DFT results

[r²SCAN+rVV10] AgMg₂InSe₄ (space group Pmn2₁): density ρ = 4.54 g cm⁻³, formation energy ΔEcp relative to the most competing phases = 18 meV per atom, cohesive energy of the solid = 3.50 eV per atom
[HSE06] inverse spinel MgAl₂O₄ (space group P4₁22): calculated VBM–CBM gap = 7.09 eV
[r2SCAN] monoclinic Ag2Mo2O7 (space group P21/c): volume = 13.5 A^3/atom; vs experimental value: Ag2Mo2O7 (P-1): volume 13.36 Å³/atom (diffraction)
[r²SCAN+rVV10] Pb₂TeSe (space group R3̄m): formation energy = -0.57 eV per atom
[r2SCAN] Li₈Ta₇MoO₂₄ (space group Cm) (remark: the magnetic order is undecided): net magnetization = 0.03 μ_B/atom
[r2SCAN] MgZrGa2 (space group P4/mmm): B0 = 93 GPa
[r2SCAN] TaAl₂ (space group I4₁/amd): B0 = 147 GPa
[r2SCAN] Mg₂SnGeP₄ (space group I4̄): G = 32 GPa, modulus of elasticity in tension = 83 GPa
[G₀W₀@r²SCAN, before the exciton] CdZn₃Se₄ (space group P4̄3m): calculated G₀W₀ quasiparticle gap (excitonic effects neglected) = 2.42 eV
[r²SCAN+rVV10] Lu₂MgS₄ (space group Fd3̄m): volume = 23.2 A^3/atom; vs experimental value: volume 23.44 Å³/atom (diffraction)
[HSE06] zinc-blende CdS (space group F-43m): calculated VBM–CBM gap = 2.14 eV; vs experimental value: band gap 2.42 eV (sphalerite, 298 K)
[r2SCAN] Ti3NiAl2C (space group Fd-3m), interstitial O: E_bind (single O interstitial) = 5.05 eV, ΔV_rel(O_i) = 0.3 Å3, ΔM_tot of the cell on adding one O atom = 0.00 μB